Formula & Space group & System & Functional & Remark & Result & lab value \\
\hline
monoclinic NiFeBaP$_2$ & C2 & neutral point defect V$_{\mathrm{Fe}}$, 30-atom cell, chemical potentials of the pure elements & PBEsol & - & energy of formation 1.52 eV & - \\
monoclinic SnEuF$_7$ & P2$_1$ & - & PBEsol & - & maximum atom-resolved spin moment 5.934 Bohr magnetons & - \\
triclinic Ta$_2$Cu$_3$Tl$_3$S$_8$ & P1 & - & HSEsol & - & theoretical largest gap near E$_F$ 2.814 eV; theoretical HOMO-LUMO gap 2.814 eV & - \\
orthorhombic Cu$_6$Co$_8$RuFe & Fmmm & - & PBEsol & - & atomic volume 11.0 Å^3/atom & - \\
1T-PtS$_2$ & P$\bar{3}$m1 & - & r2SCAN+rVV10 & - & lattice parameter a 3.552 Å; cell length c 5.123 Å & a = 3.543, c = 5.039 Å (Cd(OH)2 type, 293 K, X-ray powder diffraction) \\
KZnP & - & (11-20) film, about 8 Å thick & PBEsol+D3(BJ) & - & E$_{vac}$ − E$_{CBM}$ 2.42 eV & - \\
NaLiO2 & Cm & - & PBEsol & - & atomic volume 10.3 Å^3/atom & - \\
tetragonal Ni$_6$SiS$_2$(100) slab & I4mm & 3.5-Å-thick slab & HISS & doubtful: it includes the strain energy of another functional's geometry & specific surface energy 1.17 J m⁻² & - \\
cubic PdRuV$_6$ & Pm$\bar{3}$ & - & MS-PBEl & - & density of states within about 0.4 eV of the Fermi energy 0.896 states/eV per atom & - \\
hexagonal Sc$_2$CS(11$\bar{2}$0) slab & P6$_3$/mmc & 5.1-Å-thick slab & r2SCAN+rVV10 & - & ionization potential 4.05 eV & - \\
monoclinic IrFr$_4$O$_4$ & C2/m & neutral point defect V$_{\mathrm{O}}$, supercell of 36 atoms & HSE06 & not the ground state & theoretical HOMO-LUMO gap 1.024 eV; total spin moment m$_s$ of the cell 10 Bohr magnetons; maximum atom-resolved spin moment 1.426 Bohr magnetons & - \\
Li2MnSiO4 & Pmn21 & neutral O vacancy (site 3 of 3), 32-atom cell & HSE06 & doubtful: a label or description may not fit the structure that was computed & average displacement of first-nearest-neighbor atoms away from the defect site -0.129 Å & - \\
Pt10SeS7 & P1 & - & PET-MAD-S 1.6 (machine-learned potential) & - & shear sound speed (polycrystalline) 2.270 km/s; θ$_D$^el 293.5 K & - \\
trigonal Nb$_3$TiC$_2$As$_2$ & P3m1 & - & OFR2 & - & density of states within about 0.2 eV of the Fermi energy 0.283 states/eV per atom & - \\
Cu$_2$RhHf$_3$ & - & (110) surface slab, ~9 Å slab cut parallel to {110} of the cubic parent structure, with Ni occupying the outermost Cu sites & PBEsol & - & vacuum work function 4.05 eV & - \\
cubic TaFr$_2$Cl$_6$ & Fm$\bar{3}$m & - & BLYP & - & theoretical band gap E$_g$ 0.00 eV & - \\
Pb2Sn4S3Se3 & P-3m1 & (10-10) surface, 7.2 Å film & LDA & - & theoretical band gap E$_g$ 0.45 eV & - \\
rhombohedral NbZr$_2$HfN$_4$ & R$\bar{3}$m & - & PET-OMat-S (machine-learned potential) & - & lowest optical-branch frequency at the BZ center (negative for an imaginary mode) 99.60 cm⁻¹ & - \\
β-Si$_3$N$_4$ & P6$_3$/m & point defect Mn$_{\mathrm{Si}}$, 1/18 substitution & r2SCAN+rVV10 & - & total spin moment m$_s$ of the cell 3 Bohr magnetons; maximum atom-resolved spin moment 2.408 Bohr magnetons & - \\
tetragonal Ni$_2$Mo & I4/mmm & - & PBEsol & - & lowest optical-branch frequency at the BZ center (negative for an imaginary mode) 172.2 cm⁻¹ & - \\
BiCu & - & point defect Sb$_{\mathrm{Bi}}$ (11-fold site) in a sheet, 1/16 substitution & vdW-DF3-opt1 & doubtful: it includes the strain energy of another functional's geometry & substitutional energy 0.05 eV & - \\
trigonal Al$_2$NbZr$_3$C$_2$(11$\bar{2}$0) slab & P3m1 & 4.8-Å-thick slab & r2SCAN+D3(BJ) & - & specific surface energy 2.47 J m⁻² & - \\
tetragonal ZrGeO$_4$ & I4$_1$/a & - & HSE06 & - & atomic volume 10.4 Å^3/atom & volume 10.41 Å³/atom (diffraction) \\
monoclinic ZnPb$_5$S$_5$Te & Cm & point defect Cl$_{\mathrm{S}}$ (site 1 of 5), 1/10 substitution & PBEsol+U & - & theoretical largest gap near E$_F$ 0.718 eV; theoretical HOMO-LUMO gap 0.000 eV & - \\
orthorhombic FeF$_2$(010) slab & Pbcn & 11.5-Å-thick slab & PBEsol & not the ground state & specific surface energy 0.68 J m⁻² & - \\
monoclinic Ru$_3$Sr$_2$O$_8$(110) slab & C2/m & 16.2-Å-thick slab & MACE-MPA-0 (machine-learned potential) & - & specific surface energy 0.82 J m⁻² & - \\
cubic CoTaSi & F$\bar{4}$3m & point defect W$_{\mathrm{Ta}}$, 1/8 substitution & r2SCAN & - & substitutional energy 1.80 eV & - \\
Ti4ZnInN2 & P-6m2 & neutral Zn-on-In antisite, 32-atom cell & HSE06 & - & density of states within about 0.4 eV of the Fermi energy 0.332 states/eV per atom & - \\
hexagonal SnZr$_3$Te$_8$ & P6$_3$mc & - & MGGAC & - & density of states within about 0.4 eV of the Fermi energy 0.241 states/eV per atom & - \\
trigonal PbGeTeO$_6$(11$\bar{2}$0) slab & P312 & 7.7-Å-thick slab & N12 & - & theoretical minimum direct band gap 2.506 eV & - \\
orthorhombic Pt$_3$BaAs & Cmcm & - & MACE-MPA-0 (machine-learned potential) & - & atomic volume 20.9 Å^3/atom & - \\
BaV2P2 & I4/mmm & Mo substituting for V, 1 in 10 & r2SCAN-L & doubtful: it includes the strain energy of another functional's geometry & substitutional energy 0.37 eV & - \\